Simulation summary

silver zinc indium selenide AgZn2InSe4 (space group I-42m, No. 121) by SevenNet-0 (machine-learned potential) => volume 26.3 Å³/atom
polar orthorhombic zirconia, -3% (001) biaxial strain, out-of-plane dimension fixed by PBEsol => mean electron mass 1.04 m_e
MoVS3Te, 2D sheet, -1.2% in-plane biaxial strain by PBEsol => density of states within about 0.2 eV of the Fermi level 0.729 states/eV per atom, largest spin moment on one atom 0.000 μB, energy relative to the unstrained cell 2.948 meV/atom, mean in-plane stress, positive in tension -1.185 N/m
La2CdSiO6 (space group P4/mmm, No. 123) by MACE-MPA-0 (machine-learned potential) => volume 12.8 Å³/atom
L10 FeNi (space group P4/mmm, No. 123) by PBEsol => lattice constant a 2.473 Å, lattice constant c 3.523 Å, density 8.827 g/cm³, mean distance to the nearest neighbour 2.473 Å, shortest distance from Fe to its first shell of neighbours 2.473 Å, longest distance from Fe to its first shell of neighbours 2.482 Å; vs measured: a = 2.533, c = 3.582 Å (diffraction); FeNi (tetrataenite, P4/mmm): density 8.275 g/cm³ (calculated from cell)
Li2Ca2PAs (space group Pmm2) by PET-MAD-S 1.6 (machine-learned potential) => shear modulus (Hill average) 30.68 GPa, Young's modulus (Hill average) 75.52 GPa, Poisson's ratio (Hill average) 0.231, longitudinal speed of sound in a polycrystal 5.710 km/s, transverse speed of sound in a polycrystal 3.379 km/s, elastic Debye temperature 406.6 K
intermetallic NbW3Mo2 (space group Amm2, No. 38), under uniaxial strain of +1.5% in the [010] direction by PET-MAD-S 1.6 (machine-learned potential) => energy relative to the unstrained cell 2.749 meV/atom, uniaxial stress, positive in tension 3.684 GPa
InGa3TeSe3 (space group P3m1, No. 156), under uniaxial strain of +1% in the [11-20] direction by PET-OMat-S+D3(BJ) (machine-learned potential) => energy relative to the unstrained cell 0.460 meV/atom, uniaxial stress, positive in tension 0.573 GPa